MnNi3 [No. 194] by r2SCAN meta-GGA => DOS near EF (about ±0.2 eV) 0.654 states/eV per atom, DOS spin polarization near EF -50.97 %, max. atomic spin moment ms 3.677 μ_B; vs measured: MnNi3 (alloy, Pm-3m): ordered moment 3.2 μB (for Mn, Neutron diffraction)
Ti5Ni3 [No. 229] by HSE12s => DOS near EF (about ±0.2 eV) 1.242 states/eV per atom